Simulation summary

Compound	Symmetry	System	experimental value	Theory	Remark	Result
rock-salt SrO	Fm-3m, No. 225	-	shear modulus 58.7 GPa, Young's modulus 143 GPa (cubic, polycrystal, 293 K, isotropic average from single-crystal data), Poisson's ratio 0.212 (300 K, Hill average of single-crystal elastic constants), longitudinal speed of sound 5.771 km/s (rock salt, single crystal, 298 K, Hill average from single-crystal constants, ultrasonic pulse), transverse speed of sound 3.49 km/s (240 K, Hill average of single-crystal elastic constants), Debye temperature 438.1 K (rock salt, 298 K, from elastic constants, Hill average of single-crystal elastic constants, ultrasonic pulse)	vdW-DF2	-	Voigt–Reuss–Hill shear modulus 55.56 GPa; polycrystalline Young's modulus (Hill) 136.3 GPa; Poisson's ratio (Voigt–Reuss–Hill average) 0.226; isotropic aggregate VP 5.782 km s⁻¹; S-wave velocity of the polycrystalline material 3.438 km s⁻¹; ΘD (elastic) 430.0 K
Sc2VAsO8	Amm2	+0.75% biaxial strain in the (001) plane	-	DFT (r2SCAN)	-	50th-percentile optical transition energy 7.672 eV; elastic strain energy 0.741 meV/atom; average of the two in-plane principal stresses (tension taken as positive) 1.450 GPa
Sc4Co2NiZn	R-3m	-	-	hybrid DFT (HSE06)	-	cell volume per atom 16 Å^3/atom
brookite TiO2	Pbca	-	volume 10.72 Å³/atom (diffraction)	GFN1-xTB (tight binding)	-	cell volume per atom 10 Å^3/atom
hafnium zirconium titanium germanide HfZrTi6Ge4	Amm2, No. 38	-	-	SCAN	doubtful: it includes the strain energy of another functional's geometry	formation energy from the elements -0.7 eV per atom
MnAlGe	Pmmn	spins parallel	MnAlGe (P4/nmm): volume 15.15 Å³/atom (diffraction)	DFT (PBEsol)	-	cell volume per atom 14 Å^3/atom
Dy3V13C2	P6/mmm	-	-	DFT (PBE)	-	length of lattice vector a 5.428 Å; c lattice constant 10.82 Å
Mo-Al compound Mo3Al2	P4/mbm, No. 127	-	-	r²SCAN+rVV10	-	cell volume per atom 15 Å^3/atom